Simulation summary

DFT (r2SCAN) run on HZO (Pc, monoclinic), H_i-H_i associate, ordered alloy structure finished: metastable transition level above valence band (+2/+1) = 4.21 eV, metastable transition level above valence band (+1/0) = 1.72 eV, metastable transition level above valence band (0/-1) = 4.29 eV, metastable transition level above valence band (-1/-2) = 2.06 eV
hybrid DFT (HSE06) run on yttrium trifluoride (Pnma, orthorhombic), migration of the Ge interstitial, orthorhombic, q = 0 finished: migration barrier (along [0 1 0]) = 0.46 eV
DFT (r2SCAN) run on monoclinic HfO2 (P21/c), (001) surface, ending in O over O and Hf finished: outer atoms move out from slab middle (O) = -0.13 Å
r2SCAN with HSE06 band edges run on La3CuO2S3 (Pnma, orthorhombic), N_O, 4c site (0.23, 0.25, 0.99), most favorable growth conditions for this defect (remark: further charges may be stable) finished: formation energy with Fermi level at valence band top (charge -1) = 3.01 eV
r2SCAN+rVV10 run on Ba2MgPt (R3m) finished: volume = 39 Å³/atom
DD-RSH-CAM run on HgBeSe2 (Pna21, orthorhombic), Al_Be finished: transition level above valence band (+1/0) = 2.23 eV, transition level below conduction band (+1/0) = 0.01 eV
DFT (r2SCAN) run on SrY2Si3O10 (P21/m, monoclinic), neutral Vac_Y, Y-rich limit finished: change of net moment = 1 μB
r2SCAN with HSE06 band edges run on scheelite-type yttrium orthovanadate, Y_V (remark: further charges may be stable) finished: emission width at 300 K (electron capture at charge -1) = 0.62 eV
DFT (r2SCAN) run on Ba0.2Sr1.8CuO3 (Immm), random alloy finished: mean nearest neighbour distances (Ba–O) = 2.68 Å, mean nearest neighbour distances (Sr–O) = 2.60 Å
DFT (r2SCAN) run on B2AsP (100) surface (P-4m2, tetragonal), BP termination above BAs, from the bulk band edges finished: electron affinity = 4.1 eV
r2SCAN+U run on Ni0.25Fe0.75MoO4 (P2/c, monoclinic), disordered solid solution finished: formation energy = -1.8 eV/atom
DFT (r2SCAN) run on CsLiCdP2O7 (110) surface (Pmc21, orthorhombic), 2 Cs termination above O, from the bulk band edges finished: ionization energy = 6.1 eV
r2SCAN with HSE06 band edges run on palmierite-type strontium orthophosphate, Li_i, optimal growth conditions for forming the defect (remark: further charges may be stable) finished: formation energy with Fermi level at valence band top (charge +1) = -2.45 eV
DFT (r2SCAN) run on Ba2Cu3P4 (Ibam, orthorhombic) finished: volume = 20 Å³/atom
hybrid DFT (HSE06) run on GeSiS4 (I-4, tetragonal), Mn_Ge finished: transition level above valence band (+1/0) = 0.27 eV, transition level below conduction band (+1/0) = 3.31 eV, transition level above valence band (0/-1) = 1.05 eV, transition level below conduction band (0/-1) = 2.53 eV, transition level above valence band (-1/-2) = 2.17 eV, transition level below conduction band (-1/-2) = 1.41 eV
r2SCAN with HSE06 band edges run on lithia (Fm-3m, cubic), Vac_O (remark: further charges may be stable) finished: emission width at 300 K (hole capture at charge 0) = 0.68 eV
hybrid DFT (HSE06) run on 3C-silicon carbide (F-43m, cubic), Vac_Si-B_Si associate (remark: B_Si–v_Si(0) can rearrange into a lower defect; B_Si–v_Si can rearrange into a lower defect; v_Si can rearrange into a lower defect) finished: binding energy (positive if they attract) (B_Si(0) + v_Si(0) → B_Si–v_Si(0)) = 0.92 eV
DFT (r2SCAN) run on Li2NbF6 (10-11) surface (P-31m, trigonal), F termination above F and Li finished: moment within spheres of topmost atoms (Nb) = 0.43 μB
hybrid DFT (HSE06) run on GaPAs (As content 75%) (P63mc, hexagonal), disordered solid solution finished: theoretical band gap = 1.6 eV; vs experimental value: GaP0.25As0.75 (alloy, F-43m): band gap 1.72 eV (film, photoluminescence)
r2SCAN+rVV10 run on VSbO2F6 (P-1) finished: exfoliation energy = 14.3 meV/Å², exfoliation energy = 36 meV/atom, layer ionisation energy = 10.27 eV
r2SCAN+rVV10 run on GaS (R-3m), (0001) surface, ending in S over Ga finished: cleavage energy = 16.4 meV/Å², tensile surface stress averaged over directions = 0.0 N/m
r2SCAN+rVV10 with HSE06 band edges run on PdGeS3 (C2/m), Pd vacancy finished: unpaired electrons (charge +2) = 0.00, unpaired electrons (charge +1) = 1, unpaired electrons (charge 0) = 0.00, unpaired electrons (charge -1) = 1, unpaired electrons (charge -2) = 0.00
DFT (r2SCAN) run on Y2Ru4IrB4 (111) surface (Fmmm, orthorhombic), half a layer of Ru termination above Y finished: work function = 3.6 eV
DFT (r2SCAN) run on MgMnRh4Ga2 (101) surface (P4/mmm, tetragonal), half a layer of MgMn termination above 2 Rh finished: tensile surface stress averaged over directions = 2.3 N/m
hybrid DFT (HSE06) run on Ru3Al2Si3 (P-1, triclinic), Vac_Si, 2i site at (0.27, 0.03, 0.52) finished: transition level above valence band (0/-1) = 0.00 eV, transition level below conduction band (0/-1) = 0.60 eV, transition level above valence band (-1/-2) = 0.00 eV, transition level below conduction band (-1/-2) = 0.60 eV, transition level above valence band (-2/-3) = 0.02 eV, transition level below conduction band (-2/-3) = 0.58 eV
r2SCAN with HSE06 band edges run on alumotantite (aluminium tantalate), H_i (remark: further charges may be stable) finished: zero phonon line (hole capture at charge 0) = 4.46 eV, relaxation energy (hole capture at charge 0) = 0.89 eV, mean phonon energy (hole capture at charge 0) = 93 meV, lower bound on the Huang Rhys factor (hole capture at charge 0) = 9.6, classical barrier to nonradiative capture (hole capture at charge 0) = 3.60 eV, emission peak if radiative (hole capture at charge 0) = 3.57 eV
r2SCAN with HSE06 band edges run on Mg5CdS6 (C2/m), Cd on S's site, site 4i at 0.24 0 0.76, in the growth that favours it most (remark: further charges may be stable) finished: formation energy with Fermi level at valence band top (charge +2) = -0.47 eV
r2SCAN+rVV10 with HSE06 band edges run on tungsten sulfoselenide (P-6m2, hexagonal), Vac_W, Wyckoff 1d, x = 1/3, y = 2/3, z = 0.5 finished: transition level above valence band (+1/0) = 0.17 eV, transition level below conduction band (+1/0) = 1.01 eV, transition level above valence band (0/-1) = 0.78 eV, transition level below conduction band (0/-1) = 0.40 eV
hybrid DFT (HSE06) run on Cu2BeGeTe4 (110) surface (I-4, tetragonal), CuBeTe2 termination above CuGeTe2, from the bulk band edges finished: electron affinity = 5.0 eV
r2SCAN+rVV10 run on molybdenum diselenide (0001) surface (P-6m2, hexagonal), Se termination above Mo, from the bulk band edges finished: electron affinity = 4.1 eV
r2SCAN with HSE06 band edges run on K2Cd(SeO3)2 (R-3m), Tb on Cd's site, in the growth that favours it most finished: formation energy with Fermi level in mid gap = 0.77 eV
hybrid DFT (HSE06) run on Ba(NO3)Cl (Pnma), K on Ba's site (remark: further charges may be stable) finished: transition level above valence band (0/-1) = 0.98 eV, transition level below conduction band (0/-1) = 3.91 eV